Computed values

* hcp elemental manganese (#194): PBE (remark: doubtful) DOS at EF 1.316 states/eV per atom, average electron speed at the Fermi level 2.922 10⁵ m/s
* RuCoIr (#156): PW91 (remark: not the ground state) DOS at EF 1.210 states/eV per atom, average electron speed at the Fermi level 4.126 10⁵ m/s, spin polarization near the Fermi level -11.14 %, maximum spin magnetic moment on a single atom 1.239 μ_B
* NbMnCoGa (F-43m): PBE DOS at EF 0.084 states/eV per atom
* AsCu3 (Pm-3m): r²SCAN+SOC (remark: doubtful) DOS at EF 0.282 states/eV per atom, average electron speed at the Fermi level 9.448 10⁵ m/s
* TaV₂MoCN₃ (#156), biaxially strained by +1.2% in the (0001) plane: PBE DOS at EF 0.290 states/eV per atom, strain energy per atom 5.607 meV atom⁻¹, half-trace of the in-plane stress tensor (compression negative) 7.506 GPa
* PbGa₉ (#5): PBEsol DOS at EF 0.304 states/eV per atom
* aluminium (#63): PBE DOS at EF 0.404 states/eV per atom, average electron speed at the Fermi level 12.44 10⁵ m/s, energy relative to fcc 84.18 meV atom⁻¹
* copper monoxide (#225), P = 16 GPa: WC DOS at EF 0.661 states/eV per atom, average electron speed at the Fermi level 5.004 10⁵ m/s
* PbSiGe₂ (#156), +1.5% biaxial strain in (0001), no Poisson relaxation: PBE DOS at EF 0.257 states/eV per atom, strain energy per atom 3.903 meV atom⁻¹, half-trace of the in-plane stress tensor (compression negative) 1.598 GPa
* Cd₂SbI (#187), P = 0.5 GPa: PBEsol DOS at EF 0.375 states/eV per atom, average electron speed at the Fermi level 6.270 10⁵ m/s
* TaCrC₂ (#166): PBE DOS at EF 0.441 states/eV per atom, average electron speed at the Fermi level 4.506 10⁵ m/s, spin polarization near the Fermi level 22.33 %, maximum spin magnetic moment on a single atom 1.837 μ_B
* beta-titanium: PBEsol DOS at EF 2.050 states/eV per atom, average electron speed at the Fermi level 3.067 10⁵ m/s
* indium monobismuthide (#59): PBEsol DOS at EF 0.464 states/eV per atom
* WMo (#65), biaxially strained by -1% in the (100) plane: PBE DOS at EF 0.526 states/eV per atom, average electron speed at the Fermi level 8.014 10⁵ m/s, strain energy per atom 5.613 meV atom⁻¹, half-trace of the in-plane stress tensor (compression negative) -5.623 GPa
* CuZnAlP2 (Pmmm): LDA DOS at EF 0.392 states/eV per atom
* MnFePt₆ (#123), biaxially strained by +1.5% in the (100) plane: r2SCAN DOS at EF 0.643 states/eV per atom, maximum spin magnetic moment on a single atom 4.054 μ_B
* ZnCuO₂ (#123): LDA DOS at EF 0.354 states/eV per atom, average electron speed at the Fermi level 4.824 10⁵ m/s
* NiPt (P-6m2), on the lattice of NiAg: PBEsol DOS at EF 1.930 states/eV per atom, spin polarization near the Fermi level -77.98 %, maximum spin magnetic moment on a single atom 0.810 μ_B [lab value: unstrained Ni0.5Pt0.5 (alloy, Fm-3m): ordered moment 0.28 μB (for Ni, magnetic diffuse neutron scattering)]
* TaNb (#65): PBEsol DOS at EF 1.425 states/eV per atom, average electron speed at the Fermi level 5.352 10⁵ m/s
* SrCaCd₄Sb₄ (#164), +1% biaxial strain in (0001), no Poisson relaxation: WC DOS at EF 0.022 states/eV per atom
* YSc₂N₃ (#164): PBE DOS at EF 0.013 states/eV per atom
* Ca₂TiVO₆ (#123): PBE (remark: doubtful) DOS at EF 0.271 states/eV per atom, maximum spin magnetic moment on a single atom 0.492 μ_B
* 1T-iridium ditelluride: r²SCAN+rVV10 DOS at EF 0.567 states/eV per atom, average electron speed at the Fermi level 5.940 10⁵ m/s
* titanium(III) nitride (#194), using the MoN cell parameters: PBE DOS at EF 0.560 states/eV per atom, spin polarization near the Fermi level 16.64 %, maximum spin magnetic moment on a single atom 0.334 μ_B
* TiVSi₂ (#65): RPBE DOS at EF 0.673 states/eV per atom
* Mn₂AsBr (#156): r²SCAN+rVV10 DOS at EF 0.184 states/eV per atom, average electron speed at the Fermi level 1.523 10⁵ m/s, maximum spin magnetic moment on a single atom 4.065 μ_B
* Pb2ZnH6 (I4/mmm): LDA DOS at EF 0.146 states/eV per atom
* Ag₄PdNiSn₂ (#115), +3% shear, axes [001] and [110]: SCAN (remark: doubtful) DOS at EF 0.391 states/eV per atom
* Sn₂Si₃Ge₄C (#156), P = 4 GPa: PBE (remark: doubtful: the k-mesh, or the interpolation on it, may be too coarse) DOS at EF 0.264 states/eV per atom
* Cs₂ZrF₄I₂ (#123), using the Cs₂ZrF₄Br₂ cell parameters: PBE DOS at EF 0.439 states/eV per atom
* ZrWC₂ (#123): PBEsol DOS at EF 0.361 states/eV per atom, average electron speed at the Fermi level 7.479 10⁵ m/s
* WTiN2 (P3m1): PBE DOS at EF 0.586 states/eV per atom